HfZr2O (space group C2), at 12 GPa / r2SCAN / mean atomic volume 16.4 Å^3/atom
Y2N (space group P63mc, No. 186) / PET-OMat-S (machine-learned potential) / mean atomic volume 21.0 Å^3/atom
Na2Sc2As2O (space group I4/mmm), +2.4% uniaxial strain along [001] / r2SCAN / mean atomic volume 20.3 Å^3/atom
TaRhNi4 (space group F-43m, No. 216), under biaxial strain of -2% in the (111) plane / r2SCAN / mean atomic volume 11.6 Å^3/atom
KSrBi (space group P4/nmm) / LDA / mean atomic volume 42.2 Å^3/atom
ordered Cd0.25Hg0.75S (space group P-43m, No. 215) / MACE-MPA-0+D3(BJ) (machine-learned potential) / mean atomic volume 25.9 Å^3/atom
V3WGe8 (space group Immm, No. 71) / r2SCAN / mean atomic volume 14.6 Å^3/atom
LiAgSi2 (space group P-6m2, No. 187) / MACE-MPA-0 (machine-learned potential) / mean atomic volume 32.5 Å^3/atom
KYCl2Br2 (space group R3m, No. 160) / PBEsol / mean atomic volume 29.7 Å^3/atom
Cr6FePt5 (space group Immm, No. 71) / PBEsol (remark: doubtful) / mean atomic volume 12.7 Å^3/atom
ordered Ga0.625Al0.375Te0.125Se0.875 (space group P3m1, No. 156) / rev-vdW-DF2 / mean atomic volume 25.7 Å^3/atom
CrV2WN4 (space group P3m1, No. 156), ordered P3m1 structure with 9% unlike-atom pairs / r2SCAN / mean atomic volume 8.9 Å^3/atom
AlB3As4 (space group R3m, No. 160), uniaxial strain ∥ [1-100]: +2% / MACE-MPA-0 (machine-learned potential) / mean atomic volume 16.0 Å^3/atom
Ni3Au2AgBi2 (space group Amm2, No. 38) / PBEsol / mean atomic volume 17.1 Å^3/atom
ordered Ag2Al0.5Ga0.5 (space group Pmc21, No. 26) / PBEsol / mean atomic volume 16.2 Å^3/atom
Hf2W2C3 (space group C2/m, No. 12) / PBEsol / mean atomic volume 12.5 Å^3/atom
LuRu2BP (space group Cmcm, No. 63) / AM05 / mean atomic volume 14.3 Å^3/atom
AgCu4S4 (space group P-3m1, No. 164) / PET-OMat-S (machine-learned potential) / mean atomic volume 17.2 Å^3/atom
Mn6FeAlO2 (space group Fm-3m, No. 225) / r2SCAN / mean atomic volume 12.5 Å^3/atom
Mo, uniaxial strain ∥ [001]: +1.2% / AM05 / mean atomic volume 15.4 Å^3/atom [expt.: unstrained Mo (Im-3m): volume 15.58 Å³/atom (diffraction)]
rock-salt CdO / optB86b-vdW / mean atomic volume 13.3 Å^3/atom [expt.: volume 12.94 Å³/atom (diffraction)]
8H-ZnS, starting from the P63mc structure / r2SCAN / mean atomic volume 19.6 Å^3/atom [expt.: volume 19.71 Å³/atom (8-layer polytype, diffraction)]
CuHg2AlSe4 (space group Cm, No. 8) / r2SCAN / mean atomic volume 25.4 Å^3/atom
C15 UAl2, uniaxial strain ∥ [001]: +2% / CHGNet 0.3.0 (machine-learned potential) / mean atomic volume 19.2 Å^3/atom
In4AlP3SbAs (space group P1) / PET-MAD-S 1.6 (machine-learned potential) / mean atomic volume 26.8 Å^3/atom
IrCr2SbO8 (space group Cmmm), +1.5% uniaxial strain along [001] / PBEsol / mean atomic volume 10.4 Å^3/atom
Zr6Ge2N (space group P-31m, No. 162) / r2SCAN / mean atomic volume 20.5 Å^3/atom
Mg3NbIr4 (space group Cmmm, No. 65) / r2SCAN / mean atomic volume 15.1 Å^3/atom
Au3AgIn3Sb2 (space group C222, No. 21) / PBEsol / mean atomic volume 23.5 Å^3/atom
NaLi2Y3S6 (space group C2/m, No. 12) / r²SCAN+SOC / mean atomic volume 21.2 Å^3/atom
Xe (space group P63/mmc, No. 194), at 3 GPa / r²SCAN+D3(BJ)-ATM+SOC / mean atomic volume 44.3 Å^3/atom
Sn2H2Cl4 (space group P21/c, No. 14), under biaxial strain of +2% in the (001) plane / rVV10 / mean atomic volume 24.8 Å^3/atom